* NiSi2 (Fm-3m), Rh substituting for Si, 1 in 32: PBEsol+DMFT largest paramagnetic-state d-shell local moment at long times 0.033 Bohr magnetons, max. d-shell μ_inst 1.116 Bohr magnetons
* Pb4GeTe5(100) surface (I4), 15.0 Å film: AM05 computed lowest direct band-gap energy E_dir 1.066 eV
* Pb3Sn2Se5 (Immm): DFT-HSE06 V/N 28.6 Å^3/atom
* IrRh2NiAl4 (R-3m): DFT-PBEsol (remark: without LO-TO splitting) highest-frequency Γ mode without LO–TO splitting 349 cm⁻¹
* Rb4KNaSb2 (P-6m2): DFT-r2SCAN a-axis lattice constant 5.975 angstrom, cell parameter along the c axis 11.47 angstrom
* SrMg2PtGe (I4mm): DFT-HSE06 computed band gap E_g 0.00 eV
* Ca2AgN(001) surface (Cmcm), 4.9 Å film: vdW-DF-C09 (remark: doubtful) work function Φ 2.23 eV
* Ga7BIn4P8As4 (Fmm2): DFT-PBEsol V/N 21.7 Å^3/atom
* Hf3Ta2Se10 (C2/m): BEEF-vdW (remark: doubtful: it includes the strain energy of another functional's geometry) heat of formation -1.06 eV atom⁻¹
* UIr2Si2 (P4/nmm): DFT-PBEsol (remark: not the ground state) V/N 16.1 Å^3/atom [experiment: volume = 16.25 Å³/atom (diffraction)]
* BaTiO3 (Amm2), Se substituting for Ti, 1 in 6: DFT-PBEsol ΔE_sub 7.50 eV
* Cu2HgGeS3Se(010) surface (Cm), 11.7 Å film: DFT-PBEsol computed band gap E_g 0.59 eV
* Mg5Se2S2Te (Cm): DFT-HSE06 computed band gap E_g 2.55 eV
* Cu8Si(100) surface (I4/mmm), 11.3 Å film: DFT-r2SCAN work function Φ 4.39 eV
* thortveitite-type scandium pyrogermanate(110) surface, 10.3 Å film: DFT (LDA) conduction band minimum below the vacuum level 3.57 eV
* TaNbCu2Al2 (Amm2), neutral Al-on-Cu antisite (site 2 of 3), 36-atom cell, from the pure elements: rev-vdW-DF2 (remark: doubtful: it includes the strain energy of another functional's geometry) formation energy E_f 0.05 eV
* Sr5Bi3O (Fmmm), Sn on the Bi site (SnBi) (9-fold site), 1 in 12: DFT-PBEsol (remark: doubtful: the cells may differ in a second way, such as a distortion that only some of them made, so their differences needn't come from the stated change) a-axis lattice constant 12.63 angstrom, b lattice parameter 12.03 angstrom, cell parameter along the c axis 15.33 angstrom, average distance from the dopant site to its 9 nearest neighbors 3.397 angstrom, relative change in volume per atom -0.260 %
* LaAu5Ga2Sn (P4/mmm), Zn on the Ga site (ZnGa), 1 in 8: DFT-PBEsol ΔE_sub 0.34 eV
* Co5Ni3 (Cmmm), Pt on the Co site (PtCo) (site 1 of 3), 1 in 20: DFT-r2SCAN DOS near E_F (about ±0.4 eV) 0.853 states/eV per atom, spin polarization around the Fermi energy -68.73 %, total spin magnetic moment of the cell 44.16 Bohr magnetons, maximum atom-resolved spin moment 1.996 Bohr magnetons
* VSnS4(001) surface (P21/c), 12.4 Å film: vdW-DF-cx magnetic moment per atom 0.16 Bohr magnetons per atom
* tungsten monohydride (P-3m1), Ta on the W site (TaW), 1 in 18: DFT-r2SCAN a-axis lattice constant 2.928 angstrom, cell parameter along the c axis 4.763 angstrom, average distance from the dopant site to its 6 nearest neighbors 2.093 angstrom, relative change in volume per atom 0.685 %
* AuCu2Zn (P4/mmm), neutral Au-on-Cu antisite (AuCu), 32-atom cell: DFT-PBEsol DOS near E_F (about ±0.4 eV) 0.304 states/eV per atom
* CuMoO4 (Cmcm): DFT-r2SCAN (remark: doubtful) electron effective mass 3.82 m_0
* Mg6Pt5Ag(001) surface (P2/m), 13.7 Å film: DFT-r2SCAN DOS near E_F (about ±0.2 eV) 0.271 states/eV per atom